Calculated properties

formula & symmetry & case & measured & functional & remark & average volume per atom [Å³ per atom] \\
\hline
CdN$_2$Zr & R-3m & - & - & MACE-MPA-0 (machine-learned potential) & - & 13.3 \\
cubic AlLaO$_3$ & - & under biaxial strain of +1.6% in the (001) plane & unstrained AlLaO3 (Pm-3m): volume 11.11 Å³/atom (diffraction) & PBEsol & - & 10.9 \\
Pd & Fm-3m & - & volume 14.71 Å³/atom (diffraction) & r²SCAN & - & 15.1 \\
LaO$_3$Sc & P3m1 & external pressure of 4.5 GPa & LaO3Sc (Pnma) at ambient pressure: volume 13.31 Å³/atom (diffraction) & PET-OMAD-S (machine-learned potential) & doubtful: it relaxed to a cell whose proportions differ from the given one's by over 8% & 13.2 \\
tetragonal O$_3$PbTi & P4mm & - & volume 12.67 Å³/atom (158 K, diffraction) & PBEsol & - & 12.6 \\
CuPt-ordered In$_{0.5}$Ga$_{0.5}$Sb & - & ε_[0001] = -2.4%, uniaxial & - & SevenNet-0 (machine-learned potential) & - & 33.0 \\
PbGeO2 & Cm & at 1 GPa & - & rev-vdW-DF2 & - & 16.9 \\
AgAl$_2$Ni & R3m & - & - & LDA & - & 14.0 \\
Al$_4$Ni$_3$ & C2/m & ε_[010] = +1%, uniaxial & - & LDA & - & 13.5 \\
Zn4Te3Se & Pm-3m & - & - & PBEsol & - & 21.5 \\
N$_2$ScY & C2/m & - & - & PBE & - & 13.2 \\
ordered Si$_{0.5}$Ge$_{0.5}$ & R-3m & ε_[11-20] = +1%, uniaxial & - & PET-MAD-S 1.6 (machine-learned potential) & - & 21.5 \\